* RuBiFe$_{2}$O$_{6}$ [R3, rhombohedral], at 3 GPa: MACE-MPA-0 (machine-learned potential) volume 12.0 Å³ per atom
* TiMo [Cmmm], -1% biaxial strain in the (001) plane: AM05 density of states within about 0.2 eV of the Fermi level 1.250 states/eV per atom, mean Fermi velocity 4.353 10⁵ m/s, energy relative to the unstrained cell 3.252 meV/atom, mean in-plane stress, positive in tension -2.384 GPa
* YLuO$_{3}$ [P3m1, trigonal], under biaxial strain of +2% in the (11$\bar{2}$0) plane: rev-vdW-DF2 calculated band gap 4.08 eV
* CTe$_{3}$O [Cm, monoclinic]: GGA-PBE density of states within about 0.2 eV of the Fermi level 0.313 states/eV per atom
* Zn$_{8}$S$_{2}$Se$_{3}$Te$_{3}$ [Pm, monoclinic]: GGA-PBE density 5.038 g/cm³, mean distance to the nearest neighbour 2.467 Å, lattice constant a 7.137 Å, lattice constant b 4.124 Å, lattice constant c 13.52 Å, β of the conventional cell 90.03 °
* ReO3-type AlF$_{3}$, [001] axis strained uniaxially by -1.5%: GGA-PBEsol volume 11.6 Å³ per atom [experiment: unstrained AlF3 (R-3c): volume = 10.90 Å³/atom (diffraction)]
* Ru$_{2}$IrAg [Pmm2, orthorhombic]: GGA-PBEsol formation energy 0.41 eV per atom
* SrCaZr$_{2}$O$_{6}$ [Fm$\bar{3}$m, cubic]: GGA-PBEsol Poisson's ratio (Hill average) 0.268, longitudinal speed of sound in a polycrystal 7.699 km/s, transverse speed of sound in a polycrystal 4.336 km/s, elastic Debye temperature 597.0 K
* CaYNH2 [P-6m2]: PBE+D3(BJ) volume 20.9 Å³ per atom
* HgSnSTe [R3m, rhombohedral]: MACE-MPA-0 (machine-learned potential) lowest optical phonon at the zone centre (negative if imaginary) 43.63 cm⁻¹
* Ru$_{11}$Rh [Amm2, orthorhombic], +2.4% equibiaxial strain in (010), other strain components zero: r2SCAN+D3(BJ) density of states within about 0.4 eV of the Fermi level 0.863 states/eV per atom, energy relative to the unstrained cell 37.97 meV/atom, mean in-plane stress, positive in tension 17.68 GPa
* MnFe$_{5}$Ni$_{6}$ [P4/mmm, tetragonal], -3% equibiaxial strain in (001), other strain components zero: MACE-MPA-0 (machine-learned potential) energy relative to the unstrained cell 23.40 meV/atom, mean in-plane stress, positive in tension -11.83 GPa
* SnReS$_{3}$Se [P3m1, trigonal]: rev-vdW-DF2 density 6.235 g/cm³, mean distance to the nearest neighbour 2.511 Å, lattice constant a 3.567 Å, lattice constant c 11.60 Å, mean distance from the Re site to its 6 nearest neighbours 2.488 Å
* TaNbC2 [Pmma]: SevenNet-l3i5 (machine-learned potential) bulk modulus 309 GPa
* AgCrSeTe [R3m, rhombohedral], under biaxial strain of -3% in the (0001) plane: optB88-vdW net magnetic moment 0.75 μB per atom
* MoCo [R$\bar{3}$m, rhombohedral]: DFT-LDA (remark: not the ground state) density of states within about 0.2 eV of the Fermi level 1.262 states/eV per atom, mean Fermi velocity 4.071 10⁵ m/s, spin polarisation near the Fermi level 0.06 %, largest spin moment on one atom 0.218 μB
* 1T-NiTe$_{2}$: WC calculated band gap 0.00 eV [experiment: band gap = 0 eV (a metal, no gap)]
* GeHf$_{5}$N$_{8}$ [I$\bar{4}$, tetragonal]: r²SCAN mean electron effective mass 1.17 electron masses
* MnFePtCo$_{5}$ [Pmmm, orthorhombic]: GGA-PBEsol (remark: doubtful: it includes the strain energy of another functional's geometry) formation energy 0.03 eV per atom
* La$_{4}$Y$_{2}$O$_{9}$ [C2/m, monoclinic], under biaxial strain of -2.25% in the (100) plane: GGA-PBEsol hole mass (harmonic mean over directions) 1.428 m_e, energy relative to the unstrained cell 9.371 meV/atom, mean in-plane stress, positive in tension -4.692 GPa
* Al$_{2}$ZrO$_{5}$ [Cmcm, orthorhombic], under biaxial strain of +3% in the (001) plane: HSE03 calculated smallest direct gap 6.174 eV
* Y$_{2}$ScInN$_{4}$ [R3m, rhombohedral]: GGA-PBEsol volume 13.1 Å³ per atom
* MgCd$_{2}$Zn$_{3}$O$_{6}$ [C222, orthorhombic]: HSE06@PBE calculated smallest direct gap 2.023 eV
* Li$_{2}$PtC$_{2}$ [P$\bar{3}$m1, trigonal], [11$\bar{2}$0] axis strained uniaxially by +1%: r²SCAN volume 13.3 Å³ per atom
* YGaAl2O6 [R3]: PBE0@PBE calculated band gap 6.52 eV
* Ba$_{2}$TiRuO$_{6}$ [P4/mmm, tetragonal], at 2 GPa: GGA-PBE lattice constant a 4.003 Å, lattice constant c 8.083 Å, density 6.660 g/cm³, mean distance to the nearest neighbour 2.164 Å, shortest distance from Ba to its first shell of neighbours 2.831 Å, longest distance from Ba to its first shell of neighbours 2.855 Å
* CdZnTe$_{2}$ [P3m1, trigonal], under biaxial strain of -2.4% in the (0001) plane: GGA-PBE lattice constant a 4.401 Å, lattice constant c 7.567 Å, density 5.666 g/cm³, mean distance to the nearest neighbour 2.708 Å, shortest distance from Te to its first shell of neighbours 2.672 Å, longest distance from Te to its first shell of neighbours 2.843 Å
* monoclinic WO$_{3}$ [P2$_{1}$/c, monoclinic], under biaxial strain of +0.8% in the (001) plane: GGA-PBEsol longest distance from W to its first shell of neighbours 2.057 Å, strain normal to the (001) plane -0.464 %
* Te [Pm$\bar{3}$m, cubic]: PW91+SOC volume 33.1 Å³ per atom [experiment: Te (P3221): volume = 33.77 Å³/atom (diffraction)]
* α-B2O3 [P3121]: GGA-PBEsol static dielectric constant 5.6 [experiment: B2O3 (amorphous): static permittivity = 3.2 (trace sodium oxide impurity)]
* MgCdTe$_{2}$ [P4/mmm, tetragonal], [001] axis strained uniaxially by -0.5%: PET-OMAD-S (machine-learned potential) volume 26.3 Å³ per atom
* ScInGa$_{2}$O$_{6}$ [R3, rhombohedral], under biaxial strain of +1.6% in the (0001) plane: GGA-PBEsol strain normal to the (0001) plane -1.412 %